First-principles data

ScAgHfS4 [Imma] was studied in DFT-LDA, where its theoretical minimum vertical band gap equals 0.483 eV.
Within HISS, C6H10Cl4N4Pt [P-1] (at 1.5 GPa) is found to have a theoretical minimum vertical band gap of 4.862 eV.
As measured, Sr2FeO4 (I4/mmm) has an ordered moment of 2.65 μB (for Fe, 1.8 K, neutron powder diffraction). Within DFT (PBEsol), Sr2FeO4 [I4/mmm] (AFM ↑↓↑↓) is found to have a largest local magnetic moment (spin contribution) of 2.639 Bohr magnetons.
ordered Mg0.25Hg0.75S [R3m] (under biaxial strain of +0.8% in the (0001) plane) was studied in DFT (PBEsol), where its atomic volume equals 24.9 Å³/atom.